Within r²SCAN+U shifted to the HSE06 gap, Fr2NaVF6 (C2/m) is found to have a static refractive index n(0) of 1.54, an ε_inf of 2.39, an index of refraction n for 589 nm light of 1.55, a long-wavelength birefringence of 0.004, a birefringence at 589 nm of 0.004 and a V_d of 80.

Fr2RbF3 (Immm) was studied in r²SCAN shifted to the HSE06 gap, where its static refractive index n(0) equals 1.55, its ε_inf equals 2.40, its index of refraction n for 589 nm light equals 1.56, its long-wavelength birefringence equals 0.004, its birefringence at 589 nm equals 0.005 and its V_d equals 72.

Within HSE, KLiAgCl3 (P2_1/m) is found to have a calculated band gap of 4.3 eV.

Within r²SCAN, K6O(AsO4)Cl (F-43m) is found to have an avg. Bader charge (K) of 0.83 e, an avg. Bader charge (As) of 2.76 e, an avg. Bader charge (O) of -1.37 e and an avg. Bader charge (Cl) of -0.89 e.

Sm2O3 (C2/m) was studied in r²SCAN, where its elastic constant C44 equals 35.5 GPa, its elastic constant C55 equals 66.8 GPa, its elastic constant C66 equals 88.0 GPa, its elastic constant C15 equals 20.3 GPa, its elastic constant C25 equals 18.8 GPa and its elastic constant C35 equals -2.8 GPa.

VAu3 (P4/mmm) was studied in r²SCAN, where its volume per atom equals 17 Å³/atom.

Within r²SCAN, CsRbNbF6 (P-31c) is found to have a ⟨V_Bader⟩(Cs) of 38.4 Å³, a ⟨V_Bader⟩(Rb) of 28.9 Å³, a ⟨V_Bader⟩(Nb) of 11.0 Å³ and a ⟨V_Bader⟩(F) of 18.1 Å³.

SrPdAl4 (Cmcm) was studied in r²SCAN, where its intraband plasma frequency equals 4.91 eV, its Fermi-surface rms average of v_F equals 7.87 ×10⁵ m/s, its figure of merit ρ_0λ equals 16.9 ×10⁻¹⁶ Ω m², its smallest principal plasma frequency equals 3.45 eV, its max. plasma freq. equals 6.10 eV and its electrical resistivity times electron mean free path (ρ·λ) for transport along the best axis equals 11.3 ×10⁻¹⁶ Ω m².

johannsenite (CaMnSi2O6) was studied in r²SCAN+U, where its dE_g/dP equals -11.1 meV/GPa, its calculated band-gap deformation potential dE_g/d ln V equals 1.12 eV, its calculated rate of change of the minimum vertical gap with the natural logarithm of volume equals -0.89 eV, its relative change in magnetic moment per unit volumetric strain, (dM/M)/(dV/V) equals 0.07 and its bulk modulus B equals 101 GPa. In the lab, it shows a bulk modulus of 97.3 GPa (single crystal, high-pressure single-crystal X-ray diffraction).

YMgPtAu (F-43m) was studied in r²SCAN, where its partial DOS of Y 4d states at E_F per eV and Y atom equals 0.86, its partial DOS of Pt 5d states at E_F per eV and Pt atom equals 0.21 and its partial DOS of Au 5d states at E_F per eV and Au atom equals 0.071.

La2InBi5 (Cmmm) was studied in r²SCAN+rVV10, where its volume per atom equals 30 Å³/atom.

ScHf2Rh2 (Cmcm) was studied in r²SCAN, where its Hf–Rh nearest-neighbor distance equals 2.73 Å and its Sc–Rh nearest-neighbor distance equals 2.84 Å.

Within r²SCAN+rVV10, K2PrI5 (Pnma) is found to have a V_zz(K) of 0.57 ×10²¹ V/m², an EFG asymmetry parameter η at the K site of 0.99, a magnitude of e²qQ/h at the K site of 0.834 MHz and a highest K NQR frequency of 0.480 MHz.

ZrW2 (Fd-3m) was studied in r²SCAN, where its calculated band gap equals 0.0 eV. Experiment gives it a band gap of 0 eV (a metal, no gap).

Within HSE, NaCoRuCl6 (C2) is found to have a calculated band gap of 2.0 eV.

CuAu8Zn2 (C2/m) was studied in r²SCAN, where its interband ε_2 at 0.5 eV equals 110, its interband ε_2 at 0.75 eV equals 40, its interband ε_2 at 1 eV equals 21, its interband ε_2 at 1.25 eV equals 12, its interband ε_2 at 1.5 eV equals 6.6 and its interband ε_2 at 2 eV equals 4.1.